Calculated properties

When trigonal ZrMo2SiC4 (space group P3m1, #156) (under biaxial strain of +1% in the (10-10) plane, other dimensions fixed) is calculated with PET-OMat-S (machine-learned potential) (remark: without LO-TO splitting), the top optical phonon is 715 cm-1.

We ran r2SCAN meta-GGA on tetragonal SrPdTe (space group I4_1md, #109) (remark: doubtful: the gap is so narrow that the bands may be inverted) and found that its hole mass (harmonic mean over directions) is 0.407 m_e.

When TlGaF6 (space group R-3) is calculated with WC, the volume is 13 Å³/atom.

We ran DFT (PBEsol) on orthorhombic RbHS (space group Cmcm, #63) (at 3 GPa, starting from the Cmcm structure) and found that its static permittivity is 6.

We ran HSE06 hybrid DFT on MgTiN2 (space group Pnma) and found that its calculated band gap is 1.7 eV.

We ran HSE06 hybrid DFT on CdSiTeO6 (space group P312) and found that its lowest optical phonon at the zone centre (negative if imaginary) is 125.6 cm⁻¹.

In experiments on unstrained Ba3V2O8 (R-3m), the volume is 15.79 Å³/atom (diffraction). We ran HSE06 hybrid DFT on palmierite-type Ba3V2O8 (ε_biax = -0.5% in the (0001) plane) and found that its volume is 16 Å³/atom.

We ran HISS on rhombohedral ZnPbO3 (space group R32, #155) and found that its calculated band gap is 1.9 eV.